With r2SCAN+rVV10, we obtain for tetragonal AgGaSnS4 (space group #82) a K0 of 38 GPa.

Calculations on As2O5 (space group P212121) with r2SCAN+rVV10 yield a volume of 12 Å³/atom. In the lab, it shows a volume of 12.07 Å³/atom (diffraction).